First-principles data

Compound & Symmetry & System & experiment & Functional & Remark & Result \\
\hline
InGa$_3$As$_2$Sb$_2$ & Amm2 & +3% biaxial strain in the (010) plane & - & r2SCAN & - & first-shell Sb bond distance (max.) 2.790 Å; lattice strain Δd/d$_0$ of the (010) planes -1.612 % \\
GeGa$_2$Te$_4$ & I-4m2 & at 4 GPa & - & LDA & - & atomic volume 24.3 Å3/atom \\
Zn$_5$S$_2$Te$_3$ & R3m & -2.25% uniaxial strain along [1-100] & - & Stillinger-Weber (force field) & - & atomic volume 24.9 Å3/atom \\
K$_2$PtC$_2$ & P-3m1 & +3% biaxial strain in the (11-20) plane & - & PBEsol & - & wavenumber of the lowest-lying optical phonon at the Brillouin zone centre (negative if imaginary) 54.50 cm-1 \\
Cd$_3$S$_2$Te & P3m1 & - & - & PBE & - & a-axis lattice constant 4.347 Å; unit-cell edge length c 10.70 Å; ρ 5.015 g/cm^3; mean NN distance 2.609 Å \\
In$_2$GaAlN$_4$ & I-4 & - & - & PET-OMat-S (machine-learned potential) & - & atomic volume 13.4 Å3/atom \\
GeSiO$_4$ & I-4 & - & - & r2SCAN & - & calculated lowest direct bandgap 5.562 eV \\
AlB$_7$N$_8$ & P-6m2 & at 3 GPa & - & HSE06@PBE & - & calculated lowest direct bandgap 3.774 eV \\
Pb$_3$Zr$_2$O$_7$ & I4/mmm & - & - & r2SCAN & - & enthalpy of formation -2.38 eV atom⁻¹ \\
TiWO$_5$ & I4mm & - & - & LDA & doubtful & hole effective mass m$_h$* harmonically averaged over directions 1.398 m0 \\
NbWCN & P3m1 & +2.25% biaxial strain in the (0001) plane & - & PBE & - & a-axis lattice constant 3.008 Å; unit-cell edge length c 5.718 Å; ρ 11.22 g/cm^3; mean NN distance 2.226 Å; d$_{min}$(Nb–first shell) 2.290 Å; first-shell Nb bond distance (max.) 2.293 Å \\
NaNO3 & R3m & - & NaNO3 (nitratine, R-3c): refractive index = 1.5 (at 589 nm, mean refractive index); NaNO3 (soda-niter, R-3c): size of the birefringence = 0.251 (single crystal, at 589 nm) & PBE+D3(BJ) & - & average electronic part of the relative permittivity 2.275; n$_{avg}$ (long-wavelength limit, mean over directions) 1.508; n$_e$ − n$_o$ -0.241 \\
HfTe2 & P-3m1 & +1% biaxial strain in the (0001) plane & - & LDA & - & calculated band gap 0.00 eV \\
wurtzite aluminium nitride & - & -1% uniaxial strain along [0001] & - & PBEsol & - & hole effective mass m$_h$* harmonically averaged over directions 0.667 m0; strain energy 1.030 meV per atom; applied uniaxial stress (σ > 0 for tension) -3.054 GPa \\
TiAl3 & I4/mmm & on the lattice of ZrAl3 & unstrained TiAl3 (tI8, I4/mmm): bulk modulus = 105.6 GPa (polycrystal, average of single-crystal constants) & PBE & - & bulk modulus B$_0$ 69 GPa \\
1T-tin(IV) selenide & - & - & volume = 25.74 Å³/atom (diffraction) & LDA & - & atomic volume 25.2 Å3/atom \\
Ce3Al & P63/mmc & - & formation enthalpy = -0.239 eV/atom (298 K) & r2SCAN & doubtful: it includes the strain energy of another functional's geometry & enthalpy of formation -0.21 eV atom⁻¹ \\
Ge$_4$Si$_5$C$_3$ & P3m1 & at 2 GPa & - & r2SCAN+D3(BJ) & - & a-axis lattice constant 3.612 Å; unit-cell edge length c 17.50 Å; ρ 3.922 g/cm^3; mean NN distance 2.079 Å; d$_{min}$(Ge–first shell) 1.984 Å; first-shell Ge bond distance (max.) 2.390 Å \\
VCoAg & Imm2 & -1.5% biaxial strain in the (001) plane & - & PBE & doubtful & DOS within ~0.2 eV of E$_F$ 1.148 states/eV per atom; Fermi velocity averaged over the Fermi surface 1.701 10⁵ m/s; strain energy 3.751 meV per atom; mean in-plane stress σ$_∥$ (positive = tensile) -2.216 GPa \\
PbCd$_2$SSe$_2$ & Imm2 & - & - & PBE & - & ρ 5.398 g/cm^3; mean NN distance 2.662 Å; a-axis lattice constant 4.454 Å; b lattice parameter 13.44 Å; unit-cell edge length c 6.392 Å; average distance from the Pb site to its 4 nearest neighbors 2.922 Å \\
molybdenum monophosphide & P-6m2 & - & volume = 14.35 Å³/atom (diffraction) & LDA & - & atomic volume 13.9 Å3/atom \\
palladium & Fm-3m & at 3 GPa & Pd (Fm-3m) at ambient pressure: a = 3.891 Å, density = 12 g/cm³ (near STP) & r2SCAN & - & a-axis lattice constant 3.891 Å; ρ 11.99 g/cm^3; mean NN distance 2.752 Å; d$_{min}$(Pd–first shell) 2.752 Å; first-shell Pd bond distance (max.) 2.752 Å; volumetric strain -1.535 % \\
Sn$_2$Si$_3$C$_5$ & P3m1 & - & - & HSE06 & - & calculated lowest direct bandgap 2.876 eV \\
tetragonal Al2BiLa3O9 & P4/mmm, No. 123 & - & - & PBE & - & atomic volume 13.3 Å3/atom \\
BC8 germanium & - & - & - & r2SCAN & - & DOS within ~0.2 eV of E$_F$ 0.131 states/eV per atom \\
MgZnBr$_4$ & Cmmm & - & - & PBEsol+D3(BJ) & - & hole effective mass m$_h$* harmonically averaged over directions 1.041 m0 \\
TiSi$_3$C$_4$ & P3m1 & - & - & revPBE & doubtful: it includes the strain energy of another functional's geometry & enthalpy of formation -0.21 eV atom⁻¹ \\
LiAlSn$_2$O$_6$ & R3 & -1.2% biaxial strain in the (0001) plane & - & PBEsol & - & lattice strain Δd/d$_0$ of the (0001) planes 0.766 % \\
Zn6S5Te & Cm & +2% uniaxial strain along [100] & - & HSE06@PBE & - & calculated lowest direct bandgap 1.494 eV \\
Mg$_4$Ag$_3$Au & Im-3m & -0.75% biaxial strain in the (001) plane & - & MACE-MPA-0 (machine-learned potential) & - & strain energy 0.302 meV per atom; mean in-plane stress σ$_∥$ (positive = tensile) -0.349 GPa \\
SnSiO$_4$ & F-43m & - & - & LDA & - & calculated band gap 2.67 eV \\
fcc indium metal & - & - & - & PBEsol & - & DOS within ~0.2 eV of E$_F$ 0.453 states/eV per atom; Fermi velocity averaged over the Fermi surface 14.56 10⁵ m/s \\